First-principles data

Experiment gives MgZnO2 (alloy, P63mc) a band gap of 4.5 eV (film). At the HSE06@PBE level, MgZnO2 (P4/mmm, tetragonal) (under +3% of biaxial strain in the (001) plane) shows a computed largest energy gap near the Fermi level of 2.932 eV and a computed E_LUMO − E_HOMO of 2.932 eV. According to SevenNet-l3i5 (machine-learned potential), the (010) surface of FeNiB2 (Pmn21, orthorhombic) (5.1 Å film) has a specific surface energy of 2.12 J/m^2. At the rev-vdW-DF2 level, a 2D form of Ge2SSe (P21/m, monoclinic) (3 layers) shows an electron affinity (EA) of 3.79 eV. According to PBEsol, the (11-20) surface of delafossite LaCuO2 (9.5 Å film) has a mean nearest-neighbor separation of 1.930 Å, an extent of the slab's atomic coordinates along the surface normal of 7.390 Å and a shortest interatomic distance of 1.790 Å.